| crystal | symmetry | system | theory | remark | result | measured |
|---|---|---|---|---|---|---|
| ZnHgS2 | R3m, No. 160 | - | DD-RSH-CAM with spin-orbit coupling | - | theoretical band gap 1.72 eV | - |
| Ca3Mg5Si8O24 | P1 | - | HSE06 hybrid DFT | - | net moment 0.00 μB per atom | - |
| MnNaSi2O6 | C2/c, No. 15 | - | harmonic phonons in HSE06 (with PBEsol+U's Born charges) | - | root-mean-square displacement of O along one axis at 298 K by HSE06 0.08 Å; mean frequency of O's phonons by HSE06 514 cm⁻¹ | - |
| GaMg2AgTe4 | I-42m, No. 121 | - | AMSET without the carriers' screening of phonons (r2SCAN's bands fitted to HSE06's, with spin-orbit coupling) | - | mobility of holes at 600 K by AMSET 17 cm²/(V s); peak power factor with holes at 600 K by AMSET 10.6 μW/(cm K²); Seebeck coefficient with 10¹⁹ holes per cm³ at 600 K by AMSET 404 μV/K; peak figure of merit with holes at 600 K for an assumed lattice 0.46; mobility of holes at 600 K by AMSET along the second-best axis 17 cm²/(V s); rate at which polar phonons scatter holes in the pure crystal at 600 K 125.6 per ps | - |
| Pt2Cu | Pnma | - | r2SCAN meta-GGA | - | shear modulus 77 GPa; Young's modulus 207 GPa | - |
| ErAgTe2 | P3m1 | temperature: 300 | r2SCAN+rVV10 | - | lattice thermal conductivity in its best direction at 300 K by the Boltzmann equation in r2SCAN 0.96 W/(m K); mean lattice thermal conductivity with one isotope of each element at 300 K by the Boltzmann equation in r2SCAN 0.85 W/(m K); share of the heat-carrying phonons' scattering that is by four-phonon collisions at 300 K by the Boltzmann equation in r2SCAN 28.0 %; free path beyond which half of the heat is carried at 300 K by the Boltzmann equation in r2SCAN 30.7 nm; lattice thermal conductivity along a at 300 K by the Boltzmann equation in r2SCAN 0.96 W/(m K); lattice thermal conductivity along b at 300 K by the Boltzmann equation in r2SCAN 0.96 W/(m K) | - |
| Sn2Rb2O3 | R-3m, No. 166 | - | AMSET without the carriers' screening of phonons (r2SCAN's bands fitted to HSE06's, with spin-orbit coupling) | - | mobility of holes at 600 K by AMSET 26 cm²/(V s); peak power factor with holes at 600 K by AMSET 2.0 μW/(cm K²); Seebeck coefficient with 10¹⁹ holes per cm³ at 600 K by AMSET 219 μV/K; peak figure of merit with holes at 600 K for an assumed lattice 0.11; mobility of holes at 600 K by AMSET along the second-best axis 28 cm²/(V s); rate at which polar phonons scatter holes in the pure crystal at 600 K 228.2 per ps | - |
| AlHg2CuTe4 | I-4, No. 82 | temperature: 300, bands: hse06, carriers: electrons, doping: 19 | AMSET without the carriers' screening of phonons (r2SCAN's bands fitted to HSE06's, with spin-orbit coupling) | - | mobility of electrons at 300 K by AMSET 810 cm²/(V s); mobility of electrons at 300 K by AMSET along the second-best axis 816 cm²/(V s); share of polar phonons in the pure crystal's scattering of electrons at 300 K 98 %; rate at which polar phonons scatter electrons in the pure crystal at 300 K 25.0 per ps; mobility with 10¹⁹ electrons per cm³ at 300 K by AMSET 452 cm²/(V s); conductivity with 10¹⁹ electrons per cm³ at 300 K by AMSET 725 S/cm | - |
| IrNb5 | Cmmm, No. 65 | - | r2SCAN meta-GGA | - | shear modulus 84 GPa; Young's modulus 222 GPa | - |
| BeAg2SiTe4 | I-42m, No. 121 | - | HSE06 hybrid DFT | - | energy of formation -0.20 eV per atom | - |
| TiGeO3 | R-3, No. 148 | - | HSE06+D3 | - | highest vibration at Γ, without the longitudinal shift, in HSE06 726 cm⁻¹; share of the strongest infrared line in the strength of all, in HSE06 26 %; strength of the strongest infrared line in HSE06 2003 km/mol per formula unit; strength per volume of all the infrared lines in HSE06 112.80 km/mol per Å³ | - |
| L12 YAl3 | Pm-3m | - | r2SCAN, quasi-harmonic to first order | - | mean linear thermal expansion at 300 K by r2SCAN 13.9 10⁻⁶/K; mean linear thermal expansion from 300 to 1000 K by r2SCAN 14.9 10⁻⁶/K; mean Grüneisen parameter at 300 K by r2SCAN 1.68; thermal pressure coefficient at 300 K by r2SCAN 3.33 MPa/K | - |
| PbMn2O6 | P-31m | - | the RPA on the spins' coupling (on r2SCAN+U's orbitals) | - | lead of parallel spins by the RPA -9 meV per magnetic atom | - |
| YCa2O3 | Immm, No. 71 | - | anisotropic Eliashberg theory in r2SCAN | - | superconducting temperature by anisotropic Eliashberg theory in r2SCAN, with any correction for spin-orbit coupling 0.6 K | - |
| C40 TaSi2 | - | (10-13) surface | r2SCAN meta-GGA | - | surface energy 2.32 J/m² | - |
| orthorhombic ScLaO3 | - | - | HSE06 hybrid DFT | - | lattice thermal conductivity along a at 300 K by the Boltzmann equation in HSE06 4.57 W/(m K); lattice thermal conductivity along b at 300 K by the Boltzmann equation in HSE06 5.08 W/(m K); lattice thermal conductivity along c at 300 K by the Boltzmann equation in HSE06 5.40 W/(m K); free path beyond which half of the heat is carried at 300 K by the Boltzmann equation in HSE06 68.6 nm; mean lattice thermal conductivity with one isotope of each element at 300 K by the Boltzmann equation in HSE06 5.03 W/(m K); share of the heat-carrying phonons' scattering that is by four-phonon collisions at 300 K by the Boltzmann equation in HSE06 9.0 % | - |
| BaRb2O2 | Pbcn, No. 60 | - | PBE0 | - | static permittivity 12.2 | - |
| Al2BeSiN4 | Pc, No. 7 | - | r2SCAN meta-GGA | - | energy of formation -1.50 eV per atom | - |
| WZnN2 | P63mc, No. 186 | - | r2SCANh | - | energy of formation -0.43 eV per atom | - |
| Ta3Ti5Ba3LiO21 | Cmc21, No. 36 | - | r2SCAN meta-GGA | - | volume 12.6 Å³ per atom | - |
| olivine-type SnMg2Se4 | - | - | r2SCAN+rVV10 | - | lattice thermal conductivity along a at 300 K by the Boltzmann equation in r2SCAN 1.46 W/(m K); lattice thermal conductivity along b at 300 K by the Boltzmann equation in r2SCAN 2.27 W/(m K); lattice thermal conductivity along c at 300 K by the Boltzmann equation in r2SCAN 2.78 W/(m K); free path beyond which half of the heat is carried at 300 K by the Boltzmann equation in r2SCAN 37.3 nm; mean lattice thermal conductivity with one isotope of each element at 300 K by the Boltzmann equation in r2SCAN 2.20 W/(m K); share of the heat-carrying phonons' scattering that is by four-phonon collisions at 300 K by the Boltzmann equation in r2SCAN 6.3 % | - |
| Mn2Nb | P63/mmc, No. 194 | - | r2SCAN, from the optical spectrum | - | plasma energy of the free electrons 1.97 eV | - |
| NiAsSe | P213, No. 198 | - | r2SCAN+rVV10 | - | volume 16.4 Å³ per atom | volume 16.66 Å³/atom (diffraction) |
| CuBa | P63/mmc, No. 194 | - | rev-vdW-DF2 | - | volume 34.5 Å³ per atom | - |
| Be2La2GeO7 | P-421m, No. 113 | - | Boltzmann equation in r2SCAN | - | share of the lattice thermal conductivity that is tunnelling between modes at 300 K by the Boltzmann equation in r2SCAN 5.87 %; ratio of the lattice thermal conductivity in r2SCAN at 300 K in the best direction to that in the worst 1.05; lattice thermal conductivity in r2SCAN at 300 K in the worst direction 6.72 W/(m K); mean width of the phonons, as a share of their frequency, in r2SCAN at 300 K 2.0 %; mean lattice thermal conductivity at 300 K by the Boltzmann equation in r2SCAN 6.83 W/(m K) | - |
| ZnCdHg2S4 | I-42m, No. 121 | - | r2SCAN meta-GGA | - | density 6.10 g/cm³; energy above competing phases 24 meV/atom; cohesive energy 2.45 eV/atom | - |
| Cu3AsS4 | P-43m, No. 215 | (111) surface | r2SCAN meta-GGA | - | surface energy 0.34 J/m² | - |
| Sc5Ga2Bi | I4/mcm | - | r2SCAN, for the best-conducting or the mean polarisation | above a zero of ε1 at 0.65 eV that is too damped to count | energy of the lowest plasmon for the best-conducting or the mean polarisation 14.32 eV | - |
| L12 Rh3Ta | - | (211) surface | r2SCAN meta-GGA | - | work function 4.49 eV | - |
| CrPSe2S2 | C2/m, No. 12 | - | HSE06 hybrid DFT | - | theoretical band gap 1.46 eV | - |
| CoNdCaO4 | I4mm, No. 107 | - | r2SCAN+U | 4f moments left out | net moment 0.00 μB per atom | - |
| Ca2AsCl | R-3m, No. 166 | temperature: 300 | Boltzmann equation in the hybrid HSE06 | - | mean width of the phonons, as a share of their frequency, at 300 K by the Boltzmann equation in HSE06 11.94 % | - |